Calculated properties

According to PET-OMat-S (machine-learned potential), intermetallic TlGaBi$_2$ (P3m1) has a c$_{44}$ of 11.34 GPa, a Hill-averaged Poisson ratio of 0.309, an isotropic aggregate V$_P$ of 2.513 km/s, an isotropic aggregate V$_S$ of 1.320 km/s and a θ$_D$^el of 130.3 K. According to PBEsol, Zr$_4$Hf$_2$CN$_5$ (P3m1) has an a-axis lattice constant of 3.222 Å, a cell length c of 15.77 Å, a calculated density of 9.418 g/cm³ and a ⟨d$_{NN}$⟩ of 2.263 Å. According to GW (G₀W₀@PBE), rutile TiO2 (P42/mnm) (-1% biaxial strain in the (001) plane) has a calculated E$_g$^dir of 3.261 eV. Experiment gives unstrained TiO2 (rutile, P42/mnm) a smallest direct gap of 3.2 eV. According to PBE0@PBE, wurtzite lithium fluoride (+2% biaxial strain in the (11-20) plane) has a calculated band gap of 10.58 eV. As measured, unstrained LiF (Fm-3m) has a band gap of 14.2 eV. At the PET-OMAD-S (machine-learned potential) level, potassium lanthanum titanium oxide (KLaTi$_2$O$_6$) (Amm2) (-0.5% biaxial strain in the (001) plane) shows a lowest ω$_{opt}$(Γ) (< 0 if imaginary) of 46.87 cm^-1. According to PET-OMAD-S+D3(BJ) (machine-learned potential), bismuth tellurium chloride (P6$_3$mc) (-0.8% biaxial strain in the (0001) plane) has a volume of 30.0 A^3/atom. According to LDA, CuAu-ordered AlGaAs2 (P-4m2) has a volume of 22.1 A^3/atom. According to PET-OMat-S (machine-learned potential), gold aluminum gallium selenide (Au$_3$Al$_2$GaSe$_6$) (Cm) (remark: without LO-TO splitting) has a maximum zone-center phonon frequency (no LO-TO splitting) of 335 cm^-1. At the PBE+D3(BJ) level, SnW2MoS8 (P3m1) shows an E$_f$ of -0.72 eV per atom. According to GLLB-SC, GeSiN$_2$O (Cc) (+1.5% biaxial strain in the (100) plane) has a calculated band gap of 5.70 eV. At the PBEsol level, TaNbAl6 (C2/m) (+2.4% uniaxial strain along [001], other dimensions held) shows a calculated band gap of 0.00 eV. According to r2SCAN, a sheet of cadmium diiodide (remark: without LO-TO splitting) has a maximum zone-center phonon frequency (no LO-TO splitting) of 147 cm^-1. At the MACE-MPA-0 (machine-learned potential) level, beta-NaFeO2-type lithium indium disulfide (+1.5% shear strain between [100] and [010]) (remark: without LO-TO splitting) shows a maximum zone-center phonon frequency (no LO-TO splitting) of 371 cm^-1. As measured, unstrained LiInS2 (Pna21) has a highest zone-centre phonon of 400.4 cm⁻¹ (single crystal, polarized infrared reflectivity fit). According to rSCAN, Pb3Nb2SnO9 (Pm) (remark: doubtful) has an electron effective mass m* of 1.68 mₑ. According to MACE-MPA-0 (machine-learned potential), intermetallic AuAl$_2$Bi$_2$ (C2/c) (-1% uniaxial strain along [001]) has an E$_{strain}$ of 0.232 meV/atom and a uniaxial stress (+ tensile, − compressive) of -0.299 GPa. At the r2SCAN level, potassium magnesium manganese fluoride (K$_3$MgMn$_2$F$_9$) (P4/mmm) shows a maximum local spin moment of 4.620 Bohr magnetons. At the PBE level, lanthanum yttrium nickel boride (LaYNi$_8$B$_2$) (P6/mmm) shows a net magnetic moment μ of 0.00 Bohr magnetons per atom. According to PET-OMAD-S (machine-learned potential), hafnium zirconium nitride (HfZr$_5$N$_6$) (C2/m) (+1.5% biaxial strain in the (010) plane) has an E$_{strain}$ of 7.019 meV/atom and an average of the two in-plane principal stresses (tension taken as positive) of 6.325 GPa. At the LDA level, elemental iron (Fm$\bar{3}$m) (remark: doubtful) shows an electronic density of states near the Fermi level (within about 0.2 eV) of 1.573 states/eV per atom, an average Fermi velocity of 3.890 10⁵ m/s, a shear modulus (VRH average) of 197.6 GPa, a modulus of elasticity (Hill average) of 497.9 GPa, a c$_{11}$ of 504.4 GPa and a c$_{12}$ of 266.4 GPa. Measurements on Fe (Im-3m) find a shear modulus of 82 GPa (polycrystal, electrolytic). Measurements on Fe (ferrite (bcc), Im-3m) find a Young's modulus of 211 GPa (293 K, dynamic technique). According to SevenNet-l3i5 (machine-learned potential), ordered Mg$_{0.25}$Cd$_{0.25}$Zn$_{0.5}$O (P3m1) has a shear modulus (VRH average) of 34.43 GPa, a modulus of elasticity (Hill average) of 93.85 GPa, a c$_{11}$ of 157.5 GPa, a c$_{12}$ of 89.82 GPa, a c$_{13}$ of 86.42 GPa and a c$_{33}$ of 189.7 GPa. According to MACE-MPA-0 (machine-learned potential), Ba2NbSnO6 (P4/mmm) has a lowest ω$_{opt}$(Γ) (< 0 if imaginary) of 72.45 cm^-1. At the PBE+D3(BJ) level, CdSnPBi (R3m) shows a volume of 31.2 A^3/atom. At the rev-vdW-DF2 level, ordered WS$_{0.5}$Se$_{0.5}$Te (P3m1) (at 1 GPa) shows a reciprocal of the direction-averaged inverse hole effective mass of 0.941 mₑ. At the PBE+D3(BJ) level, CuSnO2 (P4mm) shows a volume of 15.1 A^3/atom. At the r2SCAN+D3(BJ) level, mercurous tellurite (Pma2) (at 2 GPa) shows an a-axis lattice constant of 11.10 Å, a unit-cell edge length b of 5.763 Å, a cell length c of 3.359 Å, a calculated density of 8.911 g/cm³, a ⟨d$_{NN}$⟩ of 2.012 Å and a shortest bond length from O to its first coordination sphere of 1.879 Å. In experiments on Hg2TeO3 (Pma2), a = 10.576, b = 5.958, c = 3.749 Å (diffraction, on the paper's own axes). In experiments on Hg2TeO3 (magnolite, Pma2) at ambient pressure, the density is 8.108 g/cm³ (calculated from X-ray cell). According to RPBE, ordered Cd$_{0.25}$Zn$_{0.75}$S (Cm) (at 12 GPa) has a calculated E$_g$^dir of 2.252 eV. Measurements on Cd0.25Zn0.75S (alloy, P63mc) find a band gap of 3.2 eV (film, optical absorption). According to PBE, yttrium(III) nitride (Fm$\bar{3}$m) (on the lattice of ScN) has a calculated band gap of 0.00 eV. At the PBE level, tungstia (Pm$\bar{3}$m) (+1.5% biaxial strain in the (110) plane, other dimensions held) shows a lowest ω$_{opt}$(Γ) (< 0 if imaginary) of -337.2 cm^-1. According to PBE, barium vanadium niobium oxide (Ba$_2$VNbO$_6$) (P4/mmm) (remark: doubtful: it includes the strain energy of another functional's geometry) has an E$_f$ of -2.78 eV per atom. At the Stillinger-Weber (force field) level, ordered ZnSe$_{0.5}$Te$_{0.5}$ (P2) (remark: doubtful: it relaxed to a cell whose proportions differ from the given one's by over 8%) shows a shear modulus (VRH average) of 24.80 GPa and a modulus of elasticity (Hill average) of 68.32 GPa. At the PBE level, Hg$_2$AsCl (R3m) shows an a-axis lattice constant of 4.545 Å, a cell length c of 21.68 Å, a calculated density of 6.569 g/cm³ and a ⟨d$_{NN}$⟩ of 2.669 Å. According to PBEsol, RuFe3Si4 (R3) (+0.5% biaxial strain in the (0001) plane) has an E$_{strain}$ of 0.782 meV/atom and an average of the two in-plane principal stresses (tension taken as positive) of 2.308 GPa.